Simulation summary

WC run on HfSnS₄ (space group P4̄m2, #115) (remark: doubtful) finished: electronic density of states near the Fermi level (within about 0.2 eV) = 0.105 states/eV per atom
DFT (PBEsol) run on MgZnSe₂ (space group P4̄m2, #115) finished: average volume per atom = 24.2 Å^3/atom
DFT (PBEsol) run on ZrNb4CrN6 (space group P3m1) finished: net magnetization = 0.16 μ_B/atom
DFT (PBE) run on Ti₃Mo₃C₂N₄ (space group P3m1, #156) finished: average volume per atom = 10.2 Å^3/atom
PET-OMAD-S (machine-learned potential) run on AgCuAl₂ (space group P2/m, #10), (001)-plane biaxial strain: -2.4% (remark: without LO-TO splitting) finished: highest Γ-point phonon frequency = 363 cm-1
r²SCAN+D3(BJ) run on AlB₇N₈ (space group Fmm2, #42), at 2 GPa finished: electron effective mass = 0.84 mₑ
DFT (LDA) run on TiSi2-type TiGe₂, +3% shear deformation between [001] and [010] finished: electronic density of states near the Fermi level (within about 0.2 eV) = 0.358 states/eV per atom
DFT (PBE) run on InSbTe₃, 2D sheet, under an in-plane biaxial strain of +3.2% (remark: doubtful) finished: electron affinity χ = 4.95 eV
AM05 run on AuCuSn₂ (space group Pmma, #51) (remark: doubtful: it includes the strain energy of another functional's geometry) finished: formation energy per atom = -0.10 eV per atom
WC run on Ni₃Fe (space group Pmmn, #59), +3% (001) biaxial strain, out-of-plane dimension fixed finished: net magnetization = 1.20 μ_B/atom [measured: unstrained Ni3Fe (Pm-3m): saturation moment per atom = 1.183 μB (magnetic induction)]
rigid-ion Morse (force field) run on TiO₂(B) (space group C2/m, #12), (001)-plane biaxial strain: -3% (remark: doubtful: it relaxed to a cell whose proportions differ from the given one's by over 8%) finished: average volume per atom = 12.0 Å^3/atom [measured: unstrained TiO2 (P42/mnm): volume = 10.39 Å³/atom (diffraction)]
DFT (r2SCAN) run on HgO (space group F4̄3m, #216) (remark: doubtful: it includes the strain energy of another functional's geometry) finished: E − E(Pnma) = 198.0 meV/atom
WC run on SrCaPI (space group P4/mmm, #123) finished: bulk modulus K = 41 GPa
DFT (LDA) run on Fe₃Co₂Pd₂ (space group R3m, #160), -3.6% strain applied along the [0001] axis finished: cell parameter a = 2.613 Å, cell length c = 41.31 Å, ρ_calc = 10.16 g/cm3, nearest-neighbor distance averaged over all atoms = 2.418 Å, shortest Fe–neighbor distance in the first coordination shell = 2.332 Å, maximum distance from Fe to its first-shell neighbors = 2.613 Å
PET-OMat-S (machine-learned potential) run on VWN₂ (space group Pmn2₁, #31), +4.5% (001) biaxial strain, out-of-plane dimension fixed finished: energy relative to the unstrained structure = 60.37 meV/atom, mean in-plane stress σ_∥ (positive = tensile) = 17.10 GPa
DFT (PBEsol) run on Ti3GeO8 (space group Cmmm) finished: ρ_calc = 4.707 g/cm3, nearest-neighbor distance averaged over all atoms = 1.919 Å, cell parameter a = 6.431 Å, length of lattice vector b = 6.441 Å, cell length c = 5.863 Å, average distance from the Ti site to its 6 nearest neighbors = 1.952 Å